Relaxed structures from a DFT study of Pb on Ti's site in BaTiO3 (R3m)

They can include metastable forms and reference structures, such as a clean host or a free molecule. Learned potentials proposed many of the starting structures, and made any amorphous part.

A periodic cell (Ba12O36PbTi11), relaxed in r2SCAN with forces of up to 0.22 eV/Å left:
60
Lattice="-5.6797 6.5584 -4.6628 2.8399 8.198 4.6628 5.6797 6.5584 -4.6628" pbc="T T T"
Ba -0.004 9.829 -6.986
O 1.518 12.242 -6.98
O -2.846 9.8 -6.908
O 2.85 9.778 -6.906
O 1.45 17.242 -6.926
Pb -0.001 13.111 -5.796
Ba -5.677 6.559 -4.663
O -2.827 6.534 -4.586
O 2.832 6.53 -4.597
O -1.394 9.015 -4.556
O 1.413 9.004 -4.575
O 4.27 9.042 -4.609
Ba 2.867 11.469 -4.635
O 4.246 13.974 -4.566
O 2.846 16.39 -4.56
O 0.013 11.395 -4.513
O 1.479 13.986 -4.522
Ti 5.688 9.821 -3.563
Ti -0.007 9.757 -3.518
Ti 2.903 14.794 -3.53
Ba 0.01 3.288 -2.334
O 4.17 5.688 -2.324
Ba -2.816 8.2 -2.326
O 0.007 8.202 -2.251
Ba 2.831 8.208 -2.32
O 5.67 8.312 -2.327
O 4.231 10.695 -2.251
Ba 0.004 13.115 -2.277
Ba 5.676 13.111 -2.313
O 4.268 15.586 -2.257
O -1.379 5.76 -2.236
O 1.382 5.771 -2.241
O -1.449 10.658 -2.243
O 1.454 10.663 -2.23
O -2.843 13.094 -2.223
O 2.845 13.104 -2.23
O -1.403 15.591 -2.22
O 1.404 15.609 -2.235
Ti 0 6.516 -1.22
Ti -2.842 11.477 -1.242
Ti 2.843 11.49 -1.229
Ti -0.003 16.389 -1.245
Ti 5.681 16.41 -1.208
Ba 2.825 4.903 0.011
Ba 0.003 9.857 -0.001
Ba 5.671 9.88 0.02
Ba 2.841 14.737 0.011
O 1.4 2.501 0.075
O 0 4.931 0.074
O 1.433 7.404 0.101
O 4.201 7.416 0.149
O 2.833 9.818 0.109
O -1.388 12.302 0.07
O 1.41 12.309 0.09
O 4.273 12.302 0.093
O 7.071 12.295 0.067
Ti 2.776 8.231 1.131
Ti -0.016 13.123 1.085
Ti 5.697 13.117 1.087
O 1.41 9.013 2.417

A periodic cell (Ba12O36PbTi11, charge +2), relaxed in r2SCAN with forces of up to 0.27 eV/Å left:
60
Lattice="-5.6797 6.5584 -4.6628 2.8399 8.198 4.6628 5.6797 6.5584 -4.6628" pbc="T T T"
O -2.855 9.796 -6.933
O 2.897 9.756 -6.919
O 1.587 12.1 -6.926
O 1.473 17.243 -6.93
Pb 0.131 13.172 -6.003
Ti 2.735 8.29 -5.796
Ba 0.007 6.556 -4.651
O 2.814 6.529 -4.604
O 4.268 9.019 -4.611
O 1.425 9.095 -4.631
O -1.325 9.16 -4.574
Ba 2.897 11.48 -4.607
O 1.513 13.98 -4.565
O 4.27 13.982 -4.59
Ba 0.019 16.427 -4.633
O 2.869 16.394 -4.565
O -2.798 6.55 -4.526
O -1.364 13.662 -4.445
O -0.678 12.221 -4.304
Ti 5.653 9.81 -3.602
Ti 2.929 14.809 -3.558
Ti -0.052 9.694 -3.279
O 4.206 5.691 -2.374
Ba 2.815 17.99 -2.357
O 1.377 5.754 -2.266
Ba -2.799 8.218 -2.346
O 0.015 8.193 -2.274
Ba 2.813 8.194 -2.304
O 5.632 8.383 -2.32
O 1.398 10.687 -2.343
O 4.23 10.686 -2.281
Ba 5.671 13.117 -2.31
O 4.283 15.586 -2.255
O -1.361 5.749 -2.243
O -1.395 10.6 -2.216
O -2.811 13.072 -2.226
O 2.868 13.087 -2.239
O -1.365 15.564 -2.231
O 1.422 15.61 -2.225
Ba 0.086 13.19 -2.135
Ti 0.002 16.4 -1.264
Ti -0.007 6.436 -1.183
Ti -2.863 11.476 -1.237
Ti 2.906 11.52 -1.237
Ba 2.677 4.837 -0.024
O -0.05 4.924 0.047
O 4.262 12.267 0.048
O 7.075 12.284 0.04
O 1.374 2.468 0.068
O 1.448 7.348 0.088
O 2.937 9.649 0.063
Ba 0.031 9.843 0.065
O -1.353 12.303 0.078
O 1.459 12.258 0.079
Ti 0.036 13.088 1.077
Ti 5.703 13.134 1.072
Ti 2.679 8.194 1.241
Ba 2.846 11.433 2.297
O 1.457 8.962 2.385
Ba 2.842 8.183 4.609

A periodic cell (Ba12O36PbTi11, charge -2), relaxed in r2SCAN with forces of up to 0.13 eV/Å left:
60
Lattice="-5.6797 6.5584 -4.6628 2.8399 8.198 4.6628 5.6797 6.5584 -4.6628" pbc="T T T"
Ba 0 13.12 -9.314
Ba -0.003 9.842 -6.979
O 1.659 12.096 -7.023
O -2.882 9.762 -6.934
Ti 2.846 8.238 -5.855
Pb 0.001 13.127 -5.826
Ba 0.004 6.552 -4.651
Ba -2.838 11.477 -4.655
O -2.827 6.534 -4.606
O 2.83 6.522 -4.613
O 1.435 8.981 -4.573
O 4.258 9.067 -4.643
Ba 2.847 11.492 -4.637
O 4.26 13.991 -4.583
O 2.85 16.421 -4.561
O -1.419 8.995 -4.546
O 0.026 11.305 -4.416
O 1.554 14.026 -4.375
Ti 5.691 9.861 -3.576
Ti -0.005 9.752 -3.485
Ti 2.927 14.815 -3.507
O 4.041 5.535 -2.379
O 5.648 8.508 -2.394
O -1.359 5.76 -2.277
O 1.369 5.766 -2.279
Ba -2.833 8.191 -2.319
Ba 2.841 8.21 -2.312
O -4.219 10.716 -2.302
O 4.225 10.741 -2.301
Ba 0.007 13.117 -2.298
Ba 5.678 13.123 -2.32
O 5.723 17.943 -2.285
O 0.008 8.184 -2.233
O -1.458 10.626 -2.23
O 1.46 10.623 -2.222
O -2.866 13.099 -2.177
O 2.864 13.122 -2.211
O -1.431 15.594 -2.179
O 1.421 15.641 -2.208
O 4.286 15.601 -2.23
Ti 0.003 6.515 -1.212
Ti -2.852 11.483 -1.225
Ti 2.854 11.512 -1.209
Ti -0.007 16.402 -1.233
O 1.414 2.523 0.05
O -0.005 4.999 0.027
Ba 0.012 9.854 0.004
Ba 5.667 9.857 0.023
O -1.384 12.29 0.03
O 1.451 12.276 0.042
O 7.056 12.258 0.035
O 1.415 7.406 0.091
O 2.835 9.816 0.101
O 4.234 12.245 0.056
O 4.119 7.415 0.31
Ti 0.001 13.121 1.067
Ti 5.677 13.12 1.069
Ti 2.758 8.248 1.156
Ba 2.848 11.488 2.32
O 1.404 9.002 2.461

A periodic cell (Ba12O36PbTi11, charge -1, atomic moments summing to 1 μB), relaxed in r2SCAN with forces of up to 0.17 eV/Å left:
60
Lattice="-5.6797 6.5584 -4.6628 2.8399 8.198 4.6628 5.6797 6.5584 -4.6628" pbc="T T T"
Ba 0.005 9.84 -6.983
O 1.598 12.18 -7.014
O -2.852 9.785 -6.924
O 2.87 9.767 -6.926
Pb 0.004 13.11 -5.805
Ba -5.671 6.558 -4.663
O -2.819 6.534 -4.601
O 2.833 6.523 -4.612
O -1.403 9.004 -4.552
O 1.428 8.987 -4.574
O 4.269 9.055 -4.626
Ba 2.861 11.478 -4.639
O 4.261 13.982 -4.576
O 2.857 16.412 -4.56
O 1.39 18.836 -4.614
O 0.025 11.336 -4.455
O 1.53 14.016 -4.45
Ti 5.694 9.837 -3.564
Ti -0.004 9.745 -3.5
Ti 2.926 14.807 -3.523
O 4.105 5.623 -2.366
O 5.669 8.397 -2.377
Ba 0.014 3.294 -2.341
O -1.366 5.759 -2.257
O 1.38 5.767 -2.261
Ba -2.819 8.194 -2.322
Ba 2.837 8.202 -2.317
O -4.221 10.696 -2.284
O 4.237 10.708 -2.278
Ba 0.01 13.119 -2.288
Ba 5.681 13.114 -2.319
O 0.012 8.191 -2.242
O -1.451 10.642 -2.24
O 1.464 10.642 -2.227
O -2.849 13.094 -2.206
O 2.862 13.111 -2.229
O -1.411 15.597 -2.205
O 1.42 15.628 -2.224
O 4.282 15.597 -2.242
Ti 0.007 6.508 -1.216
Ti -2.842 11.478 -1.236
Ti 2.847 11.502 -1.22
Ti 0.001 16.394 -1.243
Ti 5.686 16.428 -1.198
Ba 2.833 4.915 0.003
O 0.001 4.965 0.048
Ba 0.008 9.857 0.002
Ba 5.675 9.866 0.015
O -1.38 12.296 0.046
Ba 2.843 14.736 0.012
O 1.413 2.515 0.057
O 1.424 7.407 0.096
O 2.834 9.82 0.103
O 1.439 12.29 0.058
O 4.26 12.273 0.07
O 4.157 7.426 0.228
Ti 2.766 8.241 1.141
Ti -0.007 13.124 1.074
Ti 5.692 13.117 1.074
O 1.409 9.012 2.439

A periodic cell (Ba12O36PbTi11, charge +1, atomic moments summing to 0.9 μB), relaxed in r2SCAN with forces of up to 0.44 eV/Å left:
60
Lattice="-5.6797 6.5584 -4.6628 2.8399 8.198 4.6628 5.6797 6.5584 -4.6628" pbc="T T T"
O 0.882 11.968 -7.444
O 2.767 9.793 -6.94
O -2.799 9.895 -6.891
O 2.085 12.415 -6.748
Ti 2.721 8.271 -5.839
Pb -0.181 13.124 -5.752
O -2.913 6.52 -4.616
Ba -0.07 6.566 -4.633
O 1.429 8.934 -4.613
O -1.454 8.977 -4.569
O 4.235 9.075 -4.613
O 0.034 11.309 -4.563
O 4.201 13.919 -4.609
O 2.898 6.489 -4.485
Ba 2.821 11.423 -4.537
O 1.393 13.968 -4.531
O 2.799 16.333 -4.545
O 1.442 18.874 -4.5
Ti 5.635 9.842 -3.534
Ti 2.796 14.74 -3.529
Ti -0.168 9.799 -3.424
Ba -0.074 3.305 -2.291
O -1.23 5.736 -2.295
O -0.005 8.192 -2.252
Ba 2.737 8.247 -2.32
Ba -2.881 8.31 -2.309
O 5.641 8.336 -2.347
O -1.446 10.623 -2.322
Ba -0.075 13.133 -2.295
Ba 5.607 13.137 -2.29
Ba 2.769 17.856 -2.252
O 1.568 5.749 -2.22
O 1.396 10.645 -2.241
O 4.182 10.703 -2.227
O 7.079 10.717 -2.22
O 2.78 13.095 -2.237
O 4.229 15.538 -2.24
O 1.33 15.574 -2.238
Ti 2.735 11.466 -1.228
Ti -0.055 16.403 -1.212
Ti -0.092 6.555 -1.146
Ti -2.957 11.592 -1.109
O -1.378 12.189 -0.092
Ba -0.087 9.834 0.026
Ba 5.62 9.863 0.034
O 1.369 2.538 0.073
Ba 2.729 4.919 0.119
O -0.02 4.958 0.093
O 1.37 7.42 0.092
O 2.764 9.865 0.09
O 1.369 12.311 0.065
O 4.208 12.302 0.084
O 4.093 7.459 0.239
Ti -0.073 13.085 1.016
Ti 2.655 8.296 1.14
Ti 5.465 13.065 1.102
O 1.349 9.034 2.383
O 4.231 9.123 2.433
O 2.76 6.549 2.461
Ba 2.759 8.32 4.542

A periodic cell (Ba26O78PbTi25), relaxed in r2SCAN:
130
Lattice="-2.8399 11.4772 -4.6628 -8.5196 -1.6396 -9.3255 -5.6797 6.5584 9.3255" pbc="T T T"
O -9.835 8.958 -11.655
O -9.921 4.108 -11.566
Pb -11.36 9.837 -10.464
Ba -8.487 8.174 -9.311
O -8.52 3.269 -9.242
O -9.966 5.732 -9.221
O -11.363 8.113 -9.169
O -12.856 10.704 -9.174
O -9.866 10.703 -9.173
O -7.105 10.681 -9.226
O -14.218 13.108 -9.23
Ti -8.516 1.63 -8.26
Ti -11.359 6.476 -8.196
Ti -8.45 11.519 -8.199
O -8.525 0.123 -6.992
Ba -8.511 4.914 -6.989
Ba -5.672 9.831 -6.997
O -9.981 2.499 -6.905
O -7.064 2.495 -6.908
O -11.369 4.91 -6.901
O -5.671 4.901 -6.9
O -12.811 7.384 -6.886
O -9.907 7.38 -6.886
O -7.115 7.388 -6.903
Ba -11.355 9.838 -6.938
O -8.504 9.813 -6.892
O -12.763 12.322 -6.892
O -9.954 12.322 -6.887
Ti -11.36 3.264 -5.903
Ti -5.679 3.28 -5.914
Ti -8.505 8.201 -5.908
Ti -11.367 13.123 -5.906
Ba -11.353 6.562 -4.656
Ba -5.68 6.556 -4.665
Ba -14.194 11.478 -4.654
Ba -8.522 11.476 -4.657
O -5.662 1.628 -4.564
Ba -8.515 1.677 -4.644
O -9.914 4.114 -4.571
O -7.12 4.111 -4.569
O -4.233 4.119 -4.571
O -8.511 6.529 -4.565
O -12.756 9.031 -4.569
O -9.964 9.032 -4.567
O -7.089 9.015 -4.576
O -4.282 9.012 -4.606
O -11.358 11.445 -4.566
O -5.697 11.449 -4.604
O -15.585 13.934 -4.603
O -12.778 13.943 -4.575
O -9.914 13.954 -4.563
Ti -8.516 4.926 -3.577
Ti -2.838 4.915 -3.583
Ti -11.358 9.833 -3.567
Ti -5.673 9.839 -3.596
Ti -14.203 14.755 -3.593
O -4.247 0.833 -2.252
Ba -11.353 3.291 -2.329
Ba -5.68 3.286 -2.326
Ba -14.193 8.202 -2.338
Ba -8.518 8.198 -2.334
Ba -2.834 8.17 -2.338
O -4.364 10.595 -2.331
Ba -11.364 13.116 -2.334
Ba -5.706 13.123 -2.342
O -2.848 3.248 -2.248
O -8.518 3.257 -2.241
O -7.079 5.74 -2.236
O -4.281 5.749 -2.237
O -12.757 5.753 -2.239
O -9.957 5.758 -2.247
O -5.69 8.147 -2.244
O -11.351 8.172 -2.246
O -12.799 10.656 -2.238
O -9.93 10.672 -2.234
O -7.151 10.669 -2.245
O -14.185 13.065 -2.243
O -8.524 13.093 -2.235
O -12.728 15.592 -2.243
Ti -11.356 6.557 -1.253
Ti -5.681 6.554 -1.254
Ti -8.528 11.473 -1.253
Ti -2.824 1.645 -1.244
Ti -14.196 11.461 -1.247
Ba -8.519 4.917 -0.004
Ba -2.84 4.903 -0.005
Ba -11.362 9.837 -0.002
Ba -5.711 9.818 0.013
Ba -8.538 14.764 -0.004
O -4.281 2.47 0.095
O -1.411 2.481 0.057
O -11.341 4.895 0.064
O -5.681 4.889 0.095
O -12.795 7.404 0.064
O -9.918 7.393 0.096
O -7.125 7.393 0.095
O -4.24 7.371 0.103
O -8.52 9.813 0.095
O -12.755 12.311 0.096
O -9.966 12.307 0.093
O -7.094 12.321 0.102
O -11.359 14.731 0.092
Ti -5.687 3.28 1.081
Ti -8.522 8.196 1.084
Ti -11.353 13.107 1.084
Ti -5.752 13.154 1.129
Ba -11.337 6.569 2.323
Ba -5.688 6.555 2.335
Ba -8.528 11.473 2.338
O -7.11 4.117 2.426
O -4.235 4.116 2.429
O -8.519 6.538 2.423
O -9.959 9.03 2.424
O -7.078 9.033 2.423
O -5.693 11.456 2.437
O -9.905 13.947 2.414
O -7.114 13.941 2.41
O -8.514 16.368 2.425
Ti -8.516 4.915 3.407
Ti -5.677 9.839 3.414
Ti -8.531 14.762 3.421
Ba -8.505 8.206 4.657
O -7.069 5.756 4.758
O -4.282 5.76 4.755
O -5.683 8.176 4.761
O -7.124 10.67 4.76
O -8.517 13.095 4.755
Ti -5.673 6.561 5.738
O -7.125 7.39 7.089
Ba -5.675 6.557 9.312

A periodic cell (Ba26O78PbTi25, charge -2), relaxed in r2SCAN:
130
Lattice="-2.8399 11.4772 -4.6628 -8.5196 -1.6396 -9.3255 -5.6797 6.5584 9.3255" pbc="T T T"
O -9.649 8.855 -11.709
O -9.934 4.099 -11.59
Pb -11.363 9.822 -10.509
O -8.508 3.323 -9.289
Ba -8.501 8.17 -9.325
O -9.961 5.706 -9.249
O -7.069 10.677 -9.25
O -12.936 10.719 -9.054
O -9.794 10.737 -9.065
O -11.379 8.025 -9.043
Ti -8.503 1.628 -8.295
Ti -11.353 6.44 -8.19
Ti -8.432 11.529 -8.198
O -8.517 0.32 -7.044
Ba -8.511 4.909 -6.997
Ba -11.35 9.825 -6.959
Ba -5.674 9.824 -7.015
O -9.995 2.53 -6.938
O -7.04 2.533 -6.946
O -11.39 4.884 -6.87
O -5.661 4.907 -6.91
O -9.901 7.338 -6.871
O -7.108 7.366 -6.926
O -8.479 9.795 -6.889
O -12.773 12.328 -6.886
O -9.932 12.335 -6.876
Ti -11.357 3.24 -5.9
Ti -5.677 3.27 -5.916
Ti -8.491 8.197 -5.904
Ti -11.382 13.121 -5.901
Ba -8.514 1.647 -4.652
Ba -11.35 6.547 -4.663
Ba -5.687 6.537 -4.673
Ba -14.194 11.465 -4.658
Ba -8.531 11.468 -4.669
O -5.644 1.649 -4.592
O -9.912 4.085 -4.573
O -7.115 4.089 -4.585
O -4.233 4.121 -4.583
O -8.509 6.494 -4.567
O -12.765 9.015 -4.577
O -9.974 9.012 -4.579
O -7.152 8.953 -4.607
O -4.294 8.984 -4.647
O -11.351 11.423 -4.581
O -5.71 11.441 -4.642
O -15.585 13.913 -4.645
O -12.704 13.905 -4.609
O -9.896 13.945 -4.56
Ti -8.511 4.903 -3.575
Ti -2.841 4.91 -3.581
Ti -11.361 9.824 -3.573
Ti -5.689 9.83 -3.634
Ti -14.195 14.734 -3.626
Ba -14.192 8.194 -2.353
O -4.546 10.463 -2.379
O -8.513 3.25 -2.259
O -2.851 3.25 -2.262
Ba -11.354 3.28 -2.343
Ba -5.679 3.275 -2.328
O -9.951 5.744 -2.265
O -5.728 8.085 -2.27
O -11.341 8.153 -2.265
Ba -8.523 8.177 -2.346
Ba -2.835 8.177 -2.339
O -12.79 10.625 -2.262
O -7.206 10.649 -2.277
O -14.15 13.023 -2.282
Ba -11.36 13.102 -2.341
Ba -5.69 13.104 -2.344
O -12.672 15.58 -2.276
O -4.224 0.843 -2.241
O -12.758 5.741 -2.242
O -7.083 5.7 -2.238
O -4.275 5.732 -2.248
O -9.949 10.661 -2.242
O -8.522 13.084 -2.243
Ti -11.351 6.542 -1.257
Ti -5.673 6.541 -1.253
Ti -8.531 11.466 -1.254
Ti -2.813 1.646 -1.242
Ti -14.198 11.433 -1.248
O -1.415 2.484 0.015
O -11.317 4.887 0.016
Ba -8.507 4.903 -0.011
Ba -2.843 4.896 -0.01
O -12.774 7.403 0.015
Ba -11.355 9.834 -0.014
Ba -5.704 9.807 0.005
Ba -8.545 14.754 -0.007
O -4.263 2.458 0.102
O -5.679 4.867 0.093
O -4.263 7.329 0.087
O -9.92 7.378 0.091
O -7.127 7.379 0.088
O -8.521 9.797 0.085
O -12.753 12.313 0.078
O -9.978 12.297 0.081
O -7.135 12.303 0.081
O -11.36 14.728 0.08
O -5.718 14.755 0.082
Ti -5.681 3.268 1.089
Ti -8.519 8.184 1.084
Ti -11.362 13.1 1.083
Ti -5.78 13.151 1.13
Ba -5.69 6.538 2.336
Ba -11.343 6.55 2.313
Ba -8.538 11.463 2.33
O -7.088 4.111 2.428
O -4.239 4.091 2.426
O -8.515 6.535 2.411
O -9.953 9.021 2.41
O -7.094 9.015 2.416
O -9.914 13.939 2.393
O -7.145 13.935 2.426
O -8.523 16.374 2.423
O -4.323 8.993 2.461
O -5.73 11.436 2.456
Ti -8.518 4.908 3.408
Ti -5.685 9.826 3.418
Ti -8.546 14.759 3.423
Ba -8.505 8.202 4.652
O -7.064 5.75 4.755
O -4.29 5.754 4.761
O -5.695 8.169 4.769
O -7.135 10.658 4.761
O -8.526 13.095 4.754
Ti -5.677 6.55 5.741
O -7.112 7.381 7.088
Ba -5.669 6.548 9.308

A periodic cell (Ba26O78PbTi25, charge -1, atomic moments summing to 1 μB), relaxed in r2SCAN:
130
Lattice="-2.8399 11.4772 -4.6628 -8.5196 -1.6396 -9.3255 -5.6797 6.5584 9.3255" pbc="T T T"
O -9.748 8.911 -11.686
O -9.926 4.105 -11.571
Pb -11.36 9.833 -10.48
O -8.515 3.293 -9.257
Ba -8.495 8.173 -9.313
O -9.962 5.716 -9.228
O -7.084 10.682 -9.232
O -11.368 8.063 -9.097
O -12.902 10.721 -9.105
O -9.823 10.727 -9.107
Ti -8.512 1.625 -8.272
Ti -11.357 6.458 -8.189
Ti -8.438 11.526 -8.194
O -8.52 0.217 -7.022
Ba -8.511 4.911 -6.989
Ba -5.675 9.829 -7
O -9.988 2.512 -6.913
O -7.051 2.512 -6.917
O -11.377 4.898 -6.879
O -5.667 4.906 -6.899
O -9.901 7.363 -6.871
O -7.112 7.379 -6.909
Ba -11.353 9.833 -6.944
O -8.49 9.807 -6.884
O -12.768 12.329 -6.882
O -9.945 12.333 -6.873
Ti -11.359 3.253 -5.897
Ti -5.679 3.276 -5.909
Ti -8.497 8.201 -5.899
Ti -11.375 13.125 -5.896
Ba -5.685 6.549 -4.663
Ba -11.351 6.556 -4.655
Ba -14.194 11.474 -4.652
Ba -8.526 11.472 -4.657
O -5.65 1.644 -4.571
Ba -8.514 1.663 -4.644
O -9.911 4.102 -4.566
O -7.118 4.103 -4.57
O -4.233 4.123 -4.571
O -8.51 6.515 -4.561
O -12.759 9.026 -4.569
O -9.969 9.025 -4.567
O -7.116 8.989 -4.584
O -4.288 9 -4.623
O -11.355 11.436 -4.567
O -5.705 11.448 -4.62
O -15.584 13.926 -4.62
O -12.746 13.928 -4.583
O -9.907 13.952 -4.556
Ti -8.514 4.918 -3.57
Ti -2.839 4.913 -3.576
Ti -11.359 9.83 -3.563
Ti -5.675 9.838 -3.608
Ti -14.204 14.749 -3.602
O -4.45 10.54 -2.362
Ba -11.353 3.287 -2.33
Ba -5.68 3.284 -2.321
O -9.953 5.754 -2.251
Ba -14.192 8.201 -2.341
O -11.346 8.166 -2.251
Ba -8.52 8.19 -2.336
Ba -2.834 8.172 -2.335
O -7.175 10.663 -2.252
O -14.171 13.045 -2.254
Ba -11.364 13.111 -2.333
Ba -5.702 13.116 -2.339
O -12.704 15.59 -2.251
O -4.236 0.842 -2.24
O -8.516 3.257 -2.244
O -2.85 3.252 -2.25
O -12.757 5.749 -2.237
O -7.08 5.725 -2.231
O -4.278 5.744 -2.236
O -5.705 8.123 -2.25
O -12.796 10.643 -2.243
O -9.939 10.668 -2.232
O -8.524 13.091 -2.234
Ti -11.355 6.551 -1.25
Ti -2.82 1.646 -1.239
Ti -5.678 6.551 -1.249
Ti -14.197 11.448 -1.241
Ti -8.529 11.471 -1.248
O -1.413 2.485 0.041
O -11.329 4.895 0.044
Ba -8.513 4.912 -0.002
Ba -2.84 4.901 -0.002
O -12.784 7.406 0.044
Ba -11.36 9.838 -0.003
Ba -5.707 9.815 0.013
Ba -8.544 14.761 -0.001
O -4.275 2.466 0.104
O -5.68 4.881 0.099
O -4.252 7.349 0.101
O -9.918 7.389 0.099
O -7.126 7.389 0.097
O -8.52 9.808 0.097
O -12.755 12.313 0.093
O -9.974 12.304 0.093
O -7.118 12.316 0.097
O -11.361 14.731 0.092
O -5.712 14.757 0.095
Ti -5.686 3.277 1.09
Ti -8.521 8.194 1.09
Ti -11.358 13.104 1.089
Ti -5.768 13.155 1.134
Ba -5.689 6.549 2.341
Ba -11.339 6.563 2.323
Ba -8.534 11.471 2.341
O -7.1 4.117 2.432
O -4.238 4.106 2.431
O -8.517 6.539 2.422
O -9.956 9.027 2.422
O -7.085 9.026 2.425
O -9.91 13.944 2.409
O -7.131 13.94 2.425
O -8.519 16.373 2.428
O -4.307 9.011 2.455
O -5.711 11.448 2.451
Ti -8.518 4.913 3.412
Ti -5.68 9.835 3.42
Ti -8.539 14.761 3.426
Ba -8.503 8.208 4.66
O -7.067 5.755 4.761
O -4.286 5.76 4.764
O -5.689 8.176 4.769
O -7.128 10.667 4.765
O -8.522 13.097 4.761
Ti -5.675 6.558 5.744
O -7.119 7.388 7.092
Ba -5.673 6.555 9.312

A periodic cell (Ba12O36PbTi11), relaxed in HSE06 with forces of up to 0.10 eV/Å left:
60
Lattice="-5.6797 6.5584 -4.6628 2.8399 8.198 4.6628 5.6797 6.5584 -4.6628" pbc="T T T"
O 1.526 12.238 -6.965
O -2.848 9.786 -6.89
O 2.848 9.763 -6.884
O 1.465 17.252 -6.902
Pb 0.001 13.115 -5.803
O -2.827 6.525 -4.573
O 2.83 6.521 -4.585
O 1.396 9.01 -4.554
O 4.281 9.047 -4.588
Ba 2.875 11.457 -4.646
O -1.38 9.023 -4.534
O 0.009 11.39 -4.502
O 1.488 13.985 -4.507
O 4.232 13.981 -4.545
O 2.85 16.372 -4.54
Ti -0.001 9.747 -3.557
Ti 5.684 9.811 -3.605
Ti 2.911 14.799 -3.566
O 4.162 5.684 -2.309
Ba -2.823 8.204 -2.346
Ba 2.823 8.21 -2.345
O 5.67 8.321 -2.319
Ba 0.005 13.11 -2.291
Ba 5.675 13.105 -2.336
Ba 2.836 18.024 -2.348
O -1.366 5.77 -2.215
O 1.367 5.776 -2.221
O 0.001 8.194 -2.231
O -1.457 10.664 -2.222
O 1.464 10.672 -2.206
O 4.216 10.702 -2.226
O -2.84 13.084 -2.208
O 2.842 13.092 -2.213
O -1.391 15.595 -2.203
O 1.395 15.612 -2.216
O 4.28 15.592 -2.234
Ti 0.002 6.521 -1.259
Ti -2.839 11.482 -1.284
Ti 2.843 11.496 -1.267
Ti -0.001 16.39 -1.286
Ti 5.685 16.405 -1.264
Ba 2.807 4.899 -0.001
Ba 0.008 9.859 -0.017
Ba 5.675 9.883 -0.003
Ba 2.843 14.729 -0.005
O 1.388 2.506 0.09
O -0.003 4.923 0.091
O 1.447 7.415 0.124
O 2.834 9.801 0.13
O -1.374 12.308 0.087
O 1.398 12.316 0.113
O 4.284 12.306 0.115
O 7.061 12.299 0.082
O 4.197 7.418 0.161
Ti 5.708 13.13 1.045
Ti 2.773 8.235 1.097
Ti -0.022 13.135 1.051
Ba 2.844 11.488 2.312
O 1.402 9.017 2.439
Ba 2.841 8.192 4.651

A periodic cell (Ba12O36PbTi11, charge -1, net moment 1 μB), relaxed in HSE06:
60
Lattice="-5.6797 6.5584 -4.6628 2.8399 8.198 4.6628 5.6797 6.5584 -4.6628" pbc="T T T"
O 1.61 12.175 -7.004
O -2.854 9.77 -6.907
O 2.863 9.751 -6.906
O 1.473 17.264 -6.923
Pb 0.005 13.114 -5.821
O -2.818 6.524 -4.593
O 2.831 6.513 -4.6
O 1.415 8.991 -4.555
O 4.276 9.062 -4.61
Ba 2.877 11.469 -4.647
O 4.25 13.991 -4.552
O -1.388 9.004 -4.533
O 2.862 16.399 -4.543
O 0.022 11.326 -4.442
O 1.538 14.017 -4.437
Ti 5.687 9.815 -3.604
Ti 2.926 14.812 -3.558
Ti 0.002 9.734 -3.54
O 4.091 5.62 -2.353
O 5.669 8.413 -2.369
Ba 2.839 18.027 -2.352
Ba -2.819 8.198 -2.346
Ba 2.828 8.214 -2.341
Ba 0.011 13.109 -2.301
Ba 5.679 13.109 -2.339
O -1.353 5.768 -2.233
O 1.366 5.774 -2.238
O 0.008 8.185 -2.22
O -1.459 10.646 -2.221
O 1.475 10.655 -2.203
O 4.222 10.72 -2.249
O -2.846 13.085 -2.19
O 2.856 13.101 -2.206
O -1.397 15.598 -2.187
O 1.409 15.628 -2.207
O 4.289 15.601 -2.224
Ti -2.839 11.477 -1.277
Ti 2.849 11.507 -1.251
Ti 0.004 16.397 -1.28
Ti 5.686 16.418 -1.251
Ti 0.007 6.51 -1.247
Ba 2.816 4.904 -0.006
Ba 0.016 9.86 -0.021
Ba 5.675 9.877 -0.009
Ba 2.849 14.73 -0.002
O 1.402 2.52 0.071
O 0 4.959 0.069
O 1.437 7.414 0.119
O 2.833 9.809 0.126
O -1.368 12.302 0.06
O 1.427 12.3 0.086
O 4.267 12.278 0.094
O 7.062 12.28 0.06
O 4.153 7.432 0.238
Ti -0.019 13.136 1.041
Ti 5.713 13.13 1.039
Ti 2.765 8.244 1.107
Ba 2.851 11.492 2.306
O 1.403 9.015 2.457
Ba 2.845 8.196 4.643

A periodic cell (Ba12O36PbTi11, charge -2), relaxed in HSE06 with forces of up to 0.14 eV/Å left:
60
Lattice="-5.6797 6.5584 -4.6628 2.8399 8.198 4.6628 5.6797 6.5584 -4.6628" pbc="T T T"
O 1.685 12.093 -7.015
O -2.881 9.747 -6.922
Pb 0.002 13.123 -5.833
O -2.824 6.528 -4.6
O 2.826 6.51 -4.608
O 1.422 8.977 -4.552
O 4.264 9.074 -4.63
Ba 2.862 11.481 -4.643
O 4.252 13.998 -4.558
O -1.406 8.994 -4.526
O 2.856 16.418 -4.541
O 0.024 11.289 -4.39
O 1.565 14.035 -4.358
Ti 5.685 9.835 -3.611
Ti -0.002 9.733 -3.518
Ti 2.933 14.826 -3.54
O 4.016 5.534 -2.376
O 5.655 8.524 -2.395
O 1.355 5.773 -2.256
Ba -2.825 8.2 -2.341
Ba 2.829 8.22 -2.334
O -4.203 10.726 -2.283
O 4.211 10.748 -2.275
Ba 0.008 13.11 -2.301
Ba 5.675 13.114 -2.339
O 5.718 17.926 -2.265
Ba 2.833 18.037 -2.347
O -1.346 5.77 -2.249
O 0.007 8.179 -2.209
O -1.467 10.632 -2.215
O 1.471 10.633 -2.199
O -2.863 13.09 -2.163
O 2.86 13.112 -2.193
O -1.416 15.597 -2.164
O 1.414 15.645 -2.19
O 4.289 15.606 -2.209
Ti -2.849 11.48 -1.264
Ti -0.004 16.402 -1.267
Ti 0.005 6.509 -1.239
Ti 2.851 11.519 -1.237
Ti 5.684 16.43 -1.235
Ba 2.824 4.914 -0.008
O -0.006 4.998 0.049
Ba 0.013 9.858 -0.021
Ba 5.667 9.871 -0.006
O -1.373 12.295 0.04
O 7.051 12.259 0.042
Ba 2.841 14.736 0.003
O 1.408 2.533 0.057
O 1.423 7.415 0.117
O 2.831 9.809 0.123
O 4.237 12.247 0.075
O 1.444 12.279 0.066
O 4.112 7.427 0.325
Ti -0.018 13.133 1.033
Ti 5.699 13.127 1.034
Ti 2.751 8.251 1.128
Ba 2.847 11.492 2.3
O 1.397 9.006 2.48
Ba 2.841 8.196 4.647
